| formula | space group | system | method | remark | result | experimental value |
|---|---|---|---|---|---|---|
| Al2Cu5Pt | R-3m, #166 | - | TPSS | doubtful: it includes the strain energy of another functional's geometry | formation enthalpy -0.27 eV/atom | - |
| hexagonal diamond Si | - | - | GFN1-xTB (tight binding) | - | G_VRH 44.85 GPa; Hill-averaged Young's modulus 114.0 GPa; elastic stiffness c11 150.9 GPa; elastic stiffness c12 53.31 GPa; elastic stiffness c13 41.76 GPa | Si (Fd-3m): shear modulus 66.7 GPa (298 K, Voigt-Reuss-Hill average), Young's modulus 162 GPa |
| AuBr4Sc | C2/m, #12 | - | PBE+D3(BJ) | - | cell volume per atom 29.3 Å³ per atom | - |
| AlBN2 | Pmc2_1, #26 | - | HSE06@PBE | - | calculated E_g^dir 6.081 eV | - |
| C4PbSi3 | R3m, #160 | - | SevenNet-0 (machine-learned potential) | without LO-TO splitting | highest optical phonon frequency at Γ 965 1/cm | - |
| W2SSe3 | - | sheet, +3% uniaxial strain in its plane, at right angles to a shortest lattice vector | DFT (PBEsol) | doubtful | harmonic mean of the directional hole effective masses 2.228 m0 | - |
| MoS4Se4W3 | Pmm2, #25 | - | GLLB-SC | - | calculated energy gap 0.99 eV | - |
| B2 IRb | - | +1% (001) biaxial strain | r2SCAN meta-GGA | - | cell volume per atom 44.1 Å³ per atom | unstrained IRb (Fm-3m): volume 49.47 Å³/atom (diffraction) |